DFT results

formula & symmetry & case & method & result & experimental value \\
\hline
zinc indium tin nitride (ZnIn6SnN8) & P-42m, tetragonal & - & r2SCAN meta-GGA & E_f -0.05 eV/atom & - \\
SnSiC & P-3m1, trigonal & -3% strain applied along the [1-100] axis & r2SCAN meta-GGA & cell parameter a 3.578 Å; lattice constant c 9.312 Å; mass density 5.018 g/cc; mean nearest-neighbour distance 2.014 Å; smallest first-neighbour distance of carbon 1.556 Å; longest C bond length in the first coordination shell 1.556 Å & - \\
barium strontium iridium germanide (BaSrIr2Ge6) & Amm2, orthorhombic & - & r2SCAN meta-GGA & mean interatomic distance between strontium and its 17 nearest neighbouring atoms 3.420 Å & - \\
MgMnC2O6 & R-3, rhombohedral & - & SOGGA11 & largest atomic spin magnetic moment 4.604 μ_B & - \\
Rh2Ni2Mg3In intermetallic & Fmmm, orthorhombic & - & MACE-MPA-0 (machine-learned potential) & transverse elastic wave velocity in the polycrystal 2.667 km s⁻¹; Debye temperature derived from elastic moduli 358.6 K & - \\
silver barium strontium antimonide (Ag2BaSrSb2) & P-4m2, tetragonal & - & SCAN+rVV10 & conduction-band effective mass 0.08 m₀ & - \\
Al3BP3As & Pmm2, orthorhombic & +1% (001) biaxial strain, out-of-plane dimension fixed & GFN1-xTB (tight binding) & strain energy 2.078 meV per atom; average in-plane stress (tensile positive) 1.692 GPa & - \\
indium gallium aluminum nitride (In2GaAl3N6) & P3m1, trigonal & - & r2SCAN meta-GGA & conduction-band effective mass 0.21 m₀ & - \\
cadmium zinc telluride (CdZn4Te5) & R3m, rhombohedral & - & HSE06 hybrid DFT & computed band gap 1.83 eV & - \\
magnesium cadmium zinc sulfide (MgCd2Zn3S6) & P3m1, trigonal & - & DFT-LDA & computed Eg^dir 1.372 eV & - \\
TaRuNiCu intermetallic & Pmmm, orthorhombic & - & DFT (PBEsol) & lowest q = 0 optical phonon frequency ν_opt (minus sign if imaginary) 146.6 cm-1 & - \\
NbRu4Al3 intermetallic & Pmmm, orthorhombic & - & WC & computed band gap 0.00 eV & - \\
BaAg2SiS2Te2 & C2 & +1.6% biaxial strain in the (001) plane & HSE06 hybrid DFT & longest Si bond length in the first coordination shell 2.117 Å; perpendicular strain ε⊥ along the (001) normal -0.902 % & - \\
tetragonal perovskite strontium hafnate & - & +3% biaxial strain parallel to (001) & HSE06 hybrid DFT & computed Eg^dir 5.618 eV & SrHfO3 (Pnma): band gap 6.1 eV (film, spectroscopic ellipsometry) \\
TaAgPtPd & I-4m2 & on the lattice of TaRhPtPd & r2SCAN+SOC & density of states N(E) averaged over approximately EF ± 0.2 eV 0.861 states/eV per atom; mean magnitude of the group velocity on the Fermi surface 2.416 10⁵ m/s & - \\
lanthanum rhodium hydride (LaRhH6) & R-3m, rhombohedral & - & DFT (PBEsol) & cell parameter a 4.609 Å; lattice constant c 11.51 Å; mass density 5.833 g/cc; mean nearest-neighbour distance 1.758 Å & - \\